DFT results

orthorhombic calcium selenite (CaSeO$_{3}$) [Pnma]
functional: GLLB-SC
calculated E$_{g}$: 6.66 eV

monoclinic Hf$_{2}$Sn$_{2}$S$_{3}$TeSe$_{4}$ [Pm]
functional: r2SCAN+D3(BJ)
calculated E$_{g}$: 0.00 eV

ScAlN2 [Pmmn]
functional: LDA
calculated E$_{g}$: 0.71 eV

ilmenite-type magnesium metagermanate [R-3], (11-20) surface, film thickness 9.8 Å
functional: LDA
calculated E$_{g}$: 2.70 eV
lab value: bulk MgGeO3 (Pbca): optical gap 5.68 eV (polycrystal, 295 K, diffuse reflectance)

tetragonal NiIr [P4/mmm]
functional: r²SCAN
calculated E$_{g}$: 0.00 eV

monoclinic Ba$_{2}$BiTaO$_{6}$ [C2/m], (010) surface, film thickness 12.1 Å
functional: AM05
calculated E$_{g}$: 2.71 eV
lab value: Ba2BiTaO6 (R-3): band gap 3.2 eV (film, 40 nm, optical absorption)

alpha-alumina [R-3c], (0001) surface, film thickness 8.7 Å
functional: HSE06@PBE
calculated E$_{g}$: 6.55 eV
lab value: bulk Al2O3 (sapphire, R-3c): band gap 9.25 eV

rhombohedral GaBAsSb [R3m], (11-20) surface, film thickness 7.7 Å
functional: PBE+D3(BJ)
calculated E$_{g}$: 0.56 eV

Au$_{3}$Ag$_{2}$, (001) film, t$_{film}$ ≈ 7 Å, surface ∥ parent {110}_cubic, outermost Ag → Cu
functional: GGA-PBE
calculated E$_{g}$: 0.00 eV

monoclinic AsPTe$_{3}$ [C2/m], sheet, N = 3 layers
functional: HSE06@PBE
calculated E$_{g}$: 0.65 eV

tetragonal Ti$_{3}$NbN$_{4}$ [P4/mmm]
functional: GGA-PBEsol
calculated E$_{g}$: 0.00 eV

YAl3N4 [C2/m], (100) surface, 14.8 Å film
functional: GGA-PBEsol
calculated E$_{g}$: 1.14 eV

monoclinic SnGe$_{2}$SeTe$_{2}$ [Cm], (010) surface, film thickness 6.3 Å
functional: PW91
calculated E$_{g}$: 0.83 eV

trigonal AlGa$_{3}$Sb$_{4}$ [P3m1]
functional: r2SCAN+D3(BJ)
calculated E$_{g}$: 0.28 eV

rhombohedral tungsten disulfide
functional: HSE06@PBE
calculated E$_{g}$: 1.35 eV
lab value: optical gap 2.07 eV (3R)

thorite (thorium silicate), (110) surface, film thickness 10.1 Å
functional: r2SCAN+D4
calculated E$_{g}$: 4.74 eV

Ga3PAsSb [Cm], (010) surface, 4.1 Å film
functional: PBE0@PBE
calculated E$_{g}$: 2.85 eV

HfSnS2Se2 [Pm], sheet, 2 layers
functional: HSE06
calculated E$_{g}$: 0.18 eV

orthorhombic antimony telluride (Sb$_{2}$Te$_{3}$) [Pnma]
functional: r2SCAN+D4
calculated E$_{g}$: 0.46 eV
lab value: Sb2Te3 (rhombohedral, R-3m): band gap 0.3 eV

diamond cubic silicon, (111) surface, H-passivated thin film, t = 12.6 Å
functional: HSEsol
calculated E$_{g}$: 1.57 eV
lab value: bulk Si (cubic, Fd-3m): band gap 1.12 eV (298 K)

MgZn3S2Se2 [P3m1], (11-20) surface, 10.0 Å film
functional: r2SCAN+D3(BJ)-ATM
calculated E$_{g}$: 2.69 eV

SnGeSb4Te8, sheet
functional: GGA-PBEsol
calculated E$_{g}$: 0.45 eV

InAl2PAs2 [Imm2], (100) surface, 8.2 Å film
functional: PBE+D3
calculated E$_{g}$: 1.24 eV

orthorhombic GeSiO$_{4}$ [P2$_{1}$2$_{1}$2]
functional: HSE06
calculated E$_{g}$: 4.78 eV